compound; space group; system; theory; remark; result; measured
AlGaNa2SSe3; P1; same cell size and shape as Cu2AlGaSSe3; r2SCAN meta-GGA; doubtful; effective mass of electrons 0.66 m0; -
Ba2CaN2; I4/mmm; -; PET-OMAD-S (machine-learned potential); without LO-TO splitting; top zone-centre optical mode 434 cm⁻¹; -
NaLaTi2O6; P4/mmm; at 7.5 GPa; r2SCAN meta-GGA; -; "length of lattice vector a 3.819 Å; c lattice constant 7.741 Å; calculated density 5.201 g cm⁻³; mean NN distance 2.059 Å; d_min(Na–first shell) 2.700 Å; longest Na–neighbour distance in the first coordination sphere 2.805 Å"; -
GaN2NiZr4; P-6m2; same cell size and shape as Ti4NiGaN2; r2SCAN meta-GGA; -; "mean NN distance 2.258 Å; mean bond length between the Zr site and its 3 nearest neighbours 2.146 Å"; -
Al5FeV2; Cmmm; -; GGA-PBEsol; -; longest Al–neighbour distance in the first coordination sphere 2.760 Å; -
Ti2MoGe2Si4; C222; +0.75% biaxial strain in the (100) plane; GGA-PBEsol; -; "N(E) within ~0.2 eV of E_F 0.310 states/eV per atom; strain-induced change in total energy 2.027 meV/atom; average in-plane stress (tensile positive) 3.021 GPa"; -
zinc-blende SeZn; -; under +1.2% shear between [110] and [001]; HSE06 hybrid DFT; -; "mean NN distance 2.463 Å; d_min(Zn–first shell) 2.463 Å; longest Zn–neighbour distance in the first coordination sphere 2.472 Å"; -
InMn4Zr; F-43m; uudd state; HSEsol; -; net spin moment 0.0 Bohr magnetons per atom; -
Co4InNiSe8; F-43m; -; vdW-DF2; -; N(E) within ~0.4 eV of E_F 0.739 states/eV per atom; -
MgPb2S6Zn3; Pm; -; r2SCAN meta-GGA; -; hole conductivity effective mass (directional harmonic mean) 0.650 m0; -
Ba3Pb2Si2Zn2; Cm; -; MACE-MPA-0 (machine-learned potential); -; formation energy from the elements -0.3 eV atom⁻¹; -
thortveitite-type As2Mg2O7; -; -1% [010] uniaxial strain; GGA-PBEsol; -; volume per atom 12 A^3/atom; unstrained As2Mg2O7 (C2/m): volume 11.77 Å³/atom (diffraction)